Calculated properties

Calculations on niobium dioxide chloride (P21/m, No. 11) with HSE yield a calculated electronic band gap of 3.95 eV.
Calculations on CsCu2Cl3 (Cmcm) with HSE yield a calculated electronic band gap of 3.70 eV. In the lab, CsCu2Cl3 (Cmcm) shows an optical gap of 4.33 eV (film, 90 K, optical absorption).
With r²SCAN, we obtain for K2CdF4 (Pbam, No. 55) a calculated electronic band gap of 4.86 eV.
Calculations on BiTaBr6 (P-6m2) with optB86b-vdW yield a calculated electronic band gap of 0.00 eV.
Calculations on BaIn2O4 (P21/m, No. 11) with DD-r²SCANH with spin-orbit coupling yield a calculated electronic band gap of 4.88 eV. In the lab, BaIn2O4 (monoclinic, P21/c) shows a band gap of 2.8 eV (powder, diffuse reflectance).
With HSE, we obtain for LuAgTe2 (P3m1) a calculated electronic band gap of 1.78 eV.
With r²SCAN, we obtain for SrIrGa (P4/nmm, No. 129) a calculated electronic band gap of 0.00 eV.
With r²SCAN+rVV10, we obtain for NbSe2Cl2 (C2/m, No. 12) a calculated electronic band gap of 0.84 eV.
Calculations on tetragonal tantalum oxyphosphate with r²SCAN+rVV10 yield a calculated electronic band gap of 4.45 eV.
Calculations on BaAuP (Cmcm, No. 63) with HSE yield a calculated electronic band gap of 0.22 eV.
Calculations on NiAs-type platinum monobismuthide (P63/mmc, No. 194) with r²SCAN+rVV10 yield a calculated electronic band gap of 0.00 eV. Measurements on PtBi (P63/mmc) find a band gap of 0 eV (B8_1, a metal, no gap).
With DD-r²SCANH with spin-orbit coupling, we obtain for α-NaFeO2-type SrHfN2 (R-3m, No. 166) a calculated electronic band gap of 1.25 eV.
With GW (G0W0@r²SCAN), we obtain for alpha-NaAlO2 (R-3m) a calculated electronic band gap of 8.52 eV.
With HSE, we obtain for YBi(PO4)2 (I-4m2) a calculated electronic band gap of 6.25 eV.
Calculations on Cu2TiF6 (P-31m, No. 162) with HSE yield a calculated electronic band gap of 2.04 eV.
Calculations on Ta3MnIn2 (P4mm, No. 99) with r²SCAN yield a calculated electronic band gap of 0.00 eV.